PBEsol0 predicts that N(i)^{0} in orthorhombic Sr3MnN3 (Cmcm, #63) (28-atom cell) has a calculated max. energy gap near EF of 1.946 eV, a calculated occupied-unoccupied gap of 1.946 eV, a net μ_spin per cell of 1 μB and a maximum local spin moment of 1.861 μB.
BLYP predicts that monoclinic Ge6TeSe5 (Cm, #8) has a calculated max. energy gap near EF of 0.510 eV and a calculated occupied-unoccupied gap of 0.510 eV.
B3LYP predicts that Sr2AgAuO4 (C2/m) has a calculated max. energy gap near EF of 2.936 eV and a calculated occupied-unoccupied gap of 2.936 eV.
HSE06+D3(BJ) predicts that v(S)^{0} (next to 3 Sb) in monoclinic Bi3SbS3Te3 (Cm, #8) (30-atom cell) (remark: doubtful) has a calculated max. energy gap near EF of 0.461 eV.
HSE06 predicts that v(Cu)^{0} in rhombohedral Cs2RbK2CuSb2 (R-3m, #166) (32-atom cell) has a calculated max. energy gap near EF of 0.804 eV, a net μ_spin per cell of 1 μB and a maximum local spin moment of 0.264 μB.
HSE06 gives Al(Ga) (site 2 of 6) in monoclinic Ga4AsSb3 (Cm, #8) (6.25% Al) a calculated max. energy gap near EF of 0.734 eV and a calculated occupied-unoccupied gap of 0.734 eV. In the lab, undoped GaAs0.25Sb0.75 (alloy, F-43m) shows a band gap of 0.68 eV (polycrystal, 300 K, optical).
B1WC predicts that tetragonal Sc5AgSe8 (I-4m2, #119) has a calculated max. energy gap near EF of 2.083 eV and a calculated occupied-unoccupied gap of 2.083 eV.
r²SCANh gives tetragonal InAlP2 (P-4m2, #115) a calculated max. energy gap near EF of 2.390 eV and a calculated occupied-unoccupied gap of 2.390 eV. As measured, Al0.5In0.5P (alloy, F-43m) has a smallest direct gap of 2.69 eV (film, 5 K).
HSE06 predicts that Tl(Fr)^{0} in tetragonal FrTl2Cl3 (I4/mmm, #139) (30-atom cell) has a calculated max. energy gap near EF of 4.030 eV and a calculated occupied-unoccupied gap of 4.030 eV.
N12-SX gives v(Ga)^{0} (site 2 of 2) in monoclinic BaGa4O7 (C2/c, #15) (24-atom cell) a calculated max. energy gap near EF of 1.988 eV, a calculated occupied-unoccupied gap of 1.988 eV, a net μ_spin per cell of 3 μB and a maximum local spin moment of 0.776 μB.
HSE06 predicts that As substituting for Se (site 2 of 3) in Zn6SSe5 (Pmm2) (1 in 10) has a calculated max. energy gap near EF of 1.690 eV and a calculated occupied-unoccupied gap of 0.000 eV.
HSE06 predicts that Br substituting for Se (site 1 of 2) in MgGaAlSe2Te2 (P1) (1 in 10) has a calculated max. energy gap near EF of 1.436 eV, a calculated occupied-unoccupied gap of 0.813 eV, a net μ_spin per cell of 1 μB and a maximum local spin moment of 0.254 μB.